r²SCAN predicts that Cu₂CdGeSe₂Te₂ (Fmm2, orthorhombic) has a ΔEf of -0.3 eV/atom.
DFT-LDA gives Mn3Rh (P-4m2) (remark: doubtful: it includes the strain energy of another functional's geometry) a ΔEf of 0.0 eV/atom.
HSE gives RbHf2Cl6 (P-31m) a ΔEf of -1.6 eV/atom.
GGA-PBEsol gives Mn₃CoPtNi₇ (Pmm2, orthorhombic) a ΔEf of -0.1 eV/atom.
GGA-PBEsol gives Hf₂W₂C₃ (C2/m, monoclinic) a ΔEf of -0.6 eV/atom.
HSE gives TaTi₃V₆W₂ (R3̄m, rhombohedral) (50% unlike-species pairs, R3̄m ordering) (remark: doubtful: it includes the strain energy of another functional's geometry) a ΔEf of 0.0 eV/atom.
HSE predicts that CsCl-type ScAs (Pm3̄m, cubic) (remark: doubtful: it includes the strain energy of another functional's geometry) has a ΔEf of -1.0 eV/atom. Experimentally, ScAs (Fm-3m) has a formation enthalpy of -268 kJ/mol, or -1.39 eV/atom (298 K).
GGA-PBEsol predicts that YPt₂Ge₂ (I4/mmm, tetragonal) has a ΔEf of -0.8 eV/atom.
MACE-MPA-0 (machine-learned potential) gives Zn₇InN₂ (P4/mmm, tetragonal) a ΔEf of 0.3 eV/atom.
rVV10 predicts that V₂Se₃ (C2/m, monoclinic) has a ΔEf of -0.6 eV/atom.
DFT-LDA predicts that AuCu3 (Pmm2) (remark: doubtful: it includes the strain energy of another functional's geometry) has a ΔEf of 0.0 eV/atom. As measured, AuCu3 (Pm-3m) has a formation enthalpy of -29 kJ/mol (320 K).
SCAN+rVV10 predicts that Rb2NaNF6 (Fm-3m) has a ΔEf of -1.8 eV/atom.
r²SCAN gives LiLa₂AgO₂Se₂ (P4̄m2, tetragonal) a ΔEf of -2.5 eV/atom.
r2SCAN+rVV10 predicts that WPt₂SSe₅ (P3m1, trigonal) has a ΔEf of -0.4 eV/atom.
DFT-LDA gives Ge₂SnSSe₂ (P3̄m1, trigonal) (remark: doubtful: it includes the strain energy of another functional's geometry) a ΔEf of -0.3 eV/atom.
RPA@PBEsol gives NiCoGe (I4mm, tetragonal) (remark: doubtful: it includes the strain energy of another functional's geometry) a ΔEf of 0.0 eV/atom.